Calculated properties

CsLiAu$_2$F$_8$ [Imm2] / HSE06 / calculated band gap: 4.29 eV
trigonal Se, +1% strain applied along the [0001] axis / r²SCANh / calculated band gap: 1.46 eV; vs experiment: unstrained Se (P3121): band gap = 1.8 eV (0 K)
WMo$_2$Si$_6$ [C222] / HSE06 / calculated band gap: 0.42 eV
Rh$_2$PtNiAl$_4$ [R$\bar{3}$m], sheared by +1.5% between the [1$\bar{1}$00] and [0001] axes / BEEF-vdW / calculated band gap: 0.00 eV
Sr$_4$ZnCdBi$_4$ [Cm], (001) biaxial strain, ε = +1.2% / PBEsol (remark: doubtful: the gap is so narrow that the bands may be crossed or inverted) / calculated band gap: 0.14 eV
2H-WS$_2$, -1.5% strain applied along the [1$\bar{1}$00] axis / GFN1-xTB (tight binding) (remark: doubtful: it relaxed to a cell whose proportions differ from the given one's by over 8%) / calculated band gap: 1.85 eV; vs experiment: WS2 (layered van der Waals crystal, P63/mmc): band gap = 1.4 eV (300 K, ionic liquid-gated ambipolar transistor transfer curves)
Pd$_2$Sn$_2$Se$_5$S [Cm] / rVV10 / calculated band gap: 0.53 eV
AgAlS$_2$ [R$\bar{3}$m] / PBEsol / calculated band gap: 1.58 eV; vs experiment: AgAlS2 (I-42d): band gap = 3.19 eV (the energy of the direct band-edge exciton, at 300 K, by thermoreflectance spectroscopy, on a single crystal)
SrCa$_2$Tl$_2$As$_4$ [C2/m] / HISS / calculated band gap: 0.67 eV
Ir$_4$Ga$_3$Si [P4/mmm] / r²SCAN / calculated band gap: 0.00 eV
BaSiO3 [P212121] / DD-RSH-CAM / calculated band gap: 8.72 eV
In2AlN3 [I-4m2], +1.5% biaxial strain in the (001) plane, other dimensions held / PBEsol / calculated band gap: 0.38 eV
GaAl3Sb3As [Pmm2], +0.75% biaxial strain in the (100) plane / HSE06 / calculated band gap: 1.17 eV
AuF2 [Cmce], +2% uniaxial strain along [001] / rVV10 / calculated band gap: 0.00 eV
WRuCoNi [Pmmm], (001) in-plane biaxial strain of +3%, no out-of-plane cell relaxation / HSE06 / calculated band gap: 0.00 eV
Ti$_2$Pt$_2$SnSi [P$\bar{4}$m2], at the lattice parameters of Ti$_2$Pt$_2$GeSi / PBEsol / calculated band gap: 0.90 eV
CsRbHOF [Cm] / HSE06 / calculated band gap: 4.80 eV
1T-PdSe$_2$ [P$\bar{3}$m1] / HSE12s / calculated band gap: 0.00 eV; vs experiment: PdSe2 (layered pentagonal, Pbca): band gap = 0.49 eV (300 K, photoconductor spectral response)
ZrGeO$_4$ [Pmn2$_1$], at the lattice parameters of TiGeO$_4$ / HISS+SOC / calculated band gap: 5.47 eV
Ca2SSe [P4/mmm], on the lattice of Sr2SSe / PBEsol+D3(BJ) / calculated band gap: 2.51 eV
TlInH2S2 [P-1] / B3LYP / calculated band gap: 2.08 eV
Zr2ZnSi [P4/mmm] / r²SCAN / calculated band gap: 0.00 eV
KZrF$_5$ [Immm], (001) biaxial strain, ε = -0.5% / HSE06 / calculated band gap: 8.32 eV
Ba$_3$Rh$_6$Zn$_2$Cd [C2/m] / r²SCAN / calculated band gap: 0.00 eV
Na$_3$H$_2$At [I4/mmm], (001) biaxial strain, ε = +2% / r²SCAN+rVV10 / calculated band gap: 3.64 eV
Sr$_6$Ca$_2$N$_4$Se [R3m], (0001) biaxial strain, ε = +1.6% / HSE06 / calculated band gap: 0.81 eV
Hg$_4$S$_3$Te [Pmn2$_1$] / HSE06 / calculated band gap: 0.27 eV
Mg$_2$PbS$_3$ [P$\bar{3}$m1], (0001) in-plane biaxial strain of +2%, no out-of-plane cell relaxation / HSE06 / calculated band gap: 2.01 eV
Ba$_2$SrO$_3$ [Cmcm] / evGW0@PBEsol / calculated band gap: 4.08 eV
K2Sr2AsP [P-4m2] / PBEsol / calculated band gap: 1.09 eV
Na$_2$PdF$_6$ [P$\bar{3}$m1] / HLE16 / calculated band gap: 1.88 eV
MoCo$_5$RhGa [Pmmm] / r²SCAN (remark: doubtful) / calculated band gap: 0.00 eV